DFT results

With DFT-PBEsol, we obtain for RbHg2InSe4 (space group I222) (remark: doubtful) a hole conductivity effective mass (directional harmonic mean) of 1.367 m0.

Calculations on tetragonal LaCu₂GaGe (space group I4mm) with DFT-PBEsol (remark: without LO-TO splitting) yield a highest Γ-point phonon frequency of 217 cm^-1.

With DFT-r2SCAN, we obtain for monoclinic Au₂Al₂STeSe₂ (space group C2) an effective mass of electrons of 0.24 m0.

Calculations on ZrNb2ReS8 (space group P3m1) (-1.6% biaxial strain in the (0001) plane) with v2-sregTM yield a DOS within ~0.4 eV of E_F of 0.595 states/eV per atom and a largest on-site spin moment of 0.317 μ_B.

With SevenNet-l3i5 (machine-learned potential), we obtain for NbWRu6Si4 (space group I4/mmm) a volume per atom of 14 Å3/atom.

Calculations on monoclinic Ba₄Tl₃InBiAs₃ (space group Cm) with DFT-PBEsol yield a hole conductivity effective mass (directional harmonic mean) of 0.514 m0, a Hill shear modulus of 18.14 GPa, an E_Hill of 46.21 GPa, a maximum zone-centre vibrational frequency of the computational cell of 147.4 cm^-1, an energy of mixing ΔE_mix (reference states: Ba₄Tl₃InAs₄ and Ba₄Tl₃InBi₄, both in space group Cm) of 9.045 meV per atom and a VRH Poisson's ratio of 0.274.

Calculations on orthorhombic InGaAl₂Sb₄ (space group Amm2) with PET-OMat-S (machine-learned potential) yield a volume per atom of 32 Å3/atom.

With MACE-MPA-0 (machine-learned potential), we obtain for tetragonal BeSeO₄ (space group I4̄) a volume per atom of 14 Å3/atom.

Calculations on tetragonal CaAgZnSi₂ (space group I4̄m2) with DFT-PBEsol yield a stiffness matrix element C33 of 172.9 GPa, a stiffness matrix element C44 of 57.50 GPa, a VRH Poisson's ratio of 0.256, a polycrystalline longitudinal sound velocity of 5.486 km s⁻¹, a transverse elastic wave velocity in the polycrystal of 3.142 km s⁻¹ and a Debye temperature (elastic) of 397.0 K.

In experiments on Ru (P63/mmc), the volume is 13.57 Å³/atom (diffraction). With DFT-PBEsol, we obtain for hcp Ru (space group P63/mmc) a volume per atom of 13 Å3/atom.

With DFT-HSE06, we obtain for tetragonal TiNi₂Ga (space group P4/mmm) a DOS within ~0.2 eV of E_F of 0.498 states/eV per atom and a ⟨v_F⟩ of 3.889 10⁵ m/s.

With DFT-PBEsol, we obtain for MgPtNiZn (space group I-4m2) a DOS within ~0.2 eV of E_F of 0.305 states/eV per atom, a ⟨v_F⟩ of 7.904 10⁵ m/s, a Hill shear modulus of 59.54 GPa, an E_Hill of 157.7 GPa, a stiffness matrix element C11 of 204.3 GPa and a stiffness matrix element C12 of 111.9 GPa.